First-principles data

Calculations on CsCl-type AlRh with DFT (PBE) yield a cell volume per atom of 13.6 A^3/atom. Calculations on LuLaH$_6$ (space group R$\bar{3}$m) with PET-OMat-S (machine-learned potential) yield a C44 of 23.31 GPa. Calculations on Sn$_2$Si$_3$Ge$_5$ (space group Imm2) (-2% isotropic strain within the (001) plane) with GFN1-xTB (tight binding) yield an energy difference ΔE with respect to the unstrained lattice of 6.324 meV per atom and an avg. in-plane stress (+ = tension) of -2.069 GPa. Calculations on GaGeN$_2$ (space group P6$_3$/mmc) with MACE-MPA-0 (machine-learned potential) yield a cell volume per atom of 12.4 A^3/atom. Calculations on GaInBAs$_3$ (space group P3m1) with SevenNet-l3i5 (machine-learned potential) yield an incompressibility of 57 GPa. With PBE+D3(BJ), we obtain for MoWSe$_2$Te$_2$ (space group P$\bar{6}$m2) (-2.25% isotropic strain within the (0001) plane) a calculated bandgap of 0.39 eV. With PET-MAD-S 1.6 (machine-learned potential), we obtain for GaAl2As3 (space group Cmcm) (at 4 GPa) a cell volume per atom of 21.0 A^3/atom. Calculations on Li$_2$PNO$_2$ (space group Cmc2$_1$) (+2% isotropic strain within the (010) plane) with DFT (PBEsol) yield a wavenumber of the lowest-lying optical phonon at the Brillouin zone centre (negative if imaginary) of 190.6 cm-1, a direction-averaged optical dielectric constant of 3.007 and a static refractive index n(0) averaged over directions of 1.734. With DFT (PBEsol), we obtain for NiCoIr$_{10}$Mg$_4$B$_4$ (space group P4/m) ((001) in-plane biaxial strain of -3.6%, no out-of-plane cell relaxation) an electronic density of states near the Fermi level (within about 0.4 eV) of 0.564 states/eV per atom, a spin polarization near the Fermi level of -9.93 %, a largest local spin magnetic moment μ$_{spin}$ of 1.525 μ_B, an energy difference ΔE with respect to the unstrained lattice of 63.26 meV per atom and an avg. in-plane stress (+ = tension) of -24.63 GPa. With MACE-MPA-0 (machine-learned potential), we obtain for GeSi$_3$O$_8$ (space group Cmmm) (+1% isotropic strain within the (001) plane) an energy difference ΔE with respect to the unstrained lattice of 2.170 meV per atom and an avg. in-plane stress (+ = tension) of 4.009 GPa. Calculations on AuYNa$_2$Cl$_6$ (space group Fm$\bar{3}$m) (pressure: 6 GPa) with GLLB-SC yield a directional harmonic mean hole mass ⟨1/m$_h$*⟩⁻¹ of 0.698 m_e. Calculations on Cd2Hg6S7Se (space group Cm) with DFT (PBEsol) yield a ΔE$_f$ of -0.28 eV atom⁻¹. With WC, we obtain for 2H-ZnS (-1.6% isotropic strain within the (0001) plane) a cell volume per atom of 19.3 A^3/atom. In the lab, unstrained ZnS (P63mc) shows a volume of 19.81 Å³/atom (diffraction). With RPBE, we obtain for a 2D sheet of Y$_2$Sb$_4$Te$_9$ (in the unit cell of Bi$_2$Sb$_4$Te$_9$) an E$_{vac}$ − E$_{CBM}$ of 3.89 eV. Calculations on Ga$_6$PAs$_5$ (space group P3m1) with PET-OMat-S (machine-learned potential) yield a cell volume per atom of 23.3 A^3/atom. Calculations on R-phase FeBiO$_3$ with DFT (PBE) yield a cell volume per atom of 12.8 A^3/atom. Measurements on it find a volume of 12.46 Å³/atom (298 K, diffraction). Calculations on GaIn$_2$Se$_4$ (space group P3m1) (in the unit cell of In$_2$GaS$_4$) with vdW-DF-C09 yield an electronic density of states near the Fermi level (within about 0.2 eV) of 0.432 states/eV per atom. With DFT (PBEsol), we obtain for MoZrC$_2$ (space group P4/mmm) a wavenumber of the lowest-lying optical phonon at the Brillouin zone centre (negative if imaginary) of 175.4 cm-1. Calculations on cubic TiBaO$_3$ (space group Pm$\bar{3}$m) (-4.5% isotropic strain within the (110) plane) with DFT (PBE) yield a cell volume per atom of 12.2 A^3/atom. In the lab, unstrained TiBaO3 (Pm-3m) shows a volume of 12.89 Å³/atom (diffraction). With SevenNet-l3i5 (machine-learned potential), we obtain for MnCrNb$_2$P$_2$ (space group Pmn2$_1$) (applied [100]–[010] shear of +3%) an energy difference ΔE with respect to the unstrained lattice of 4.753 meV per atom and a shearing stress of 3.723 GPa. With DFT (PBEsol), we obtain for CaCO$_3$ (space group Pnma) a calculated bandgap of 4.71 eV. Calculations on NiBiO$_3$ (space group P4mm) (pressure: 6 GPa) with DFT (PBEsol) yield an electronic density of states near the Fermi level (within about 0.2 eV) of 0.297 states/eV per atom. Calculations on NbBiBa$_2$O$_6$ (space group Pmm2) with revTPSS (remark: doubtful) yield a directional harmonic mean hole mass ⟨1/m$_h$*⟩⁻¹ of 1.001 m_e. With DFT (LDA), we obtain for rutile GeO2 (space group P42/mnm) (+2% uniaxial strain along [001], other dimensions held) a wavenumber of the lowest-lying optical phonon at the Brillouin zone centre (negative if imaginary) of 156.4 cm-1.